Computed values

Within optB88-vdW, SnGa in I-4m2, tetragonal is found to have an electronic density of states near the Fermi level (within about 0.2 eV) of 0.574 states/eV per atom and an average Fermi velocity of 10.27 10⁵ m/s.
TiSiCSn in P3m1, trigonal was studied in MS2, where its electronic density of states near the Fermi level (within about 0.2 eV) equals 0.607 states/eV per atom, its average Fermi velocity equals 2.276 10⁵ m/s, its electron spin polarization in an energy window around E_F equals 15.99 % and its maximum local spin moment equals 0.206 μB.
ZrBaTe6 in Amm2, orthorhombic ((001)-plane biaxial strain: +3%) was studied in DFT-PBE, where its electronic density of states near the Fermi level (within about 0.2 eV) equals 0.494 states/eV per atom.
Within DFT-PBE, ZrRh in Pm-3m is found to have an electronic density of states near the Fermi level (within about 0.2 eV) of 0.931 states/eV per atom and an average Fermi velocity of 5.603 10⁵ m/s.
Within DFT-PBE, Ga3N2As in I-4m2 (-4.5% biaxial strain in the (100) plane) is found to have an electronic density of states near the Fermi level (within about 0.2 eV) of 0.120 states/eV per atom, an E_strained − E_unstrained of 45.31 meV per atom and a direction-averaged in-plane stress σ_ip (positive for tension) of -10.55 GPa.
Within DFT-PBE, ruthenium mononitride in P-62m, hexagonal is found to have an electronic density of states near the Fermi level (within about 0.2 eV) of 0.946 states/eV per atom.
B2 TaRu was studied in DFT-PBE, where its electronic density of states near the Fermi level (within about 0.2 eV) equals 1.559 states/eV per atom and its average Fermi velocity equals 3.337 10⁵ m/s.
Within DFT-PBEsol, MnVB2 in Amm2, orthorhombic is found to have an electronic density of states near the Fermi level (within about 0.2 eV) of 0.693 states/eV per atom, an average Fermi velocity of 2.681 10⁵ m/s, an electron spin polarization in an energy window around E_F of 34.52 % and a maximum local spin moment of 1.267 μB.
Cu3Ni2 in C2/m, monoclinic ((001)-plane biaxial strain: +2.4%) was studied in DFT-r2SCAN (remark: doubtful), where its electronic density of states near the Fermi level (within about 0.2 eV) equals 0.738 states/eV per atom.
When HfN (Fm-3m) is measured, the shear modulus is 202 GPa (cubic), the Young's modulus is 530 GPa (fcc), the C11 is 679 GPa (295 K, neutron scattering) and the C12 is 119 GPa (rock salt). Within DFT-r2SCAN, rock-salt HfN in Fm-3m is found to have an electronic density of states near the Fermi level (within about 0.2 eV) of 0.294 states/eV per atom, an average Fermi velocity of 11.19 10⁵ m/s, a G_H of 171.1 GPa, an E_VRH of 429.4 GPa, a C11 of 630.1 GPa and a C12 of 123.3 GPa.
Within DFT-PBE, CdCuSi in Fmmm, orthorhombic is found to have an electronic density of states near the Fermi level (within about 0.2 eV) of 0.329 states/eV per atom.
AgCs2F4 in I4/mmm, tetragonal was studied in optB88-vdW (remark: doubtful: a missing or small moment may come from starting with too little spin, or none), where its electronic density of states near the Fermi level (within about 0.2 eV) equals 0.482 states/eV per atom.
Within DFT-r2SCAN, rock-salt ZrN in Fm-3m is found to have an electronic density of states near the Fermi level (within about 0.2 eV) of 0.323 states/eV per atom and an average Fermi velocity of 10.50 10⁵ m/s.
γ-titanium monoaluminide ((100)-plane biaxial strain: -2.4%) was studied in DFT-PBEsol, where its electronic density of states near the Fermi level (within about 0.2 eV) equals 0.868 states/eV per atom, its average Fermi velocity equals 3.833 10⁵ m/s, its E_strained − E_unstrained equals 13.69 meV per atom and its direction-averaged in-plane stress σ_ip (positive for tension) equals -5.265 GPa.
Within RPBE, NbAl2 in P6/mmm, hexagonal (in the Al2Mo lattice) is found to have an electronic density of states near the Fermi level (within about 0.2 eV) of 0.548 states/eV per atom and an average Fermi velocity of 4.644 10⁵ m/s.
Within GFN1-xTB (tight binding), Ge3C in P-4m2, tetragonal is found to have an electronic density of states near the Fermi level (within about 0.2 eV) of 0.065 states/eV per atom.